DFT results

NiCo5Ge3 (P63/mcm), at 6 GPa by LDA -> near-Fermi-level density of states (DOS, window half-width ≈ 0.4 eV) 1.032 states/eV per atom, DOS spin polarization near E_F -6.07 %, maximum atom-resolved spin moment 0.168 Bohr magnetons
TaSTe (F-43m), on the lattice of HfSTe by LAK -> near-Fermi-level density of states (DOS, window half-width ≈ 0.4 eV) 0.672 states/eV per atom
monoclinic benzene (C6H6) (P21/c) by r²SCAN+D3(BJ) -> cell volume per atom 9.2 Å³/atom; vs expt.: volume = 9.30 Å³/atom (298 K, diffraction)
B4PAsSb2 (Pmm2) by HSE06 -> theoretical electronic band gap 0.89 eV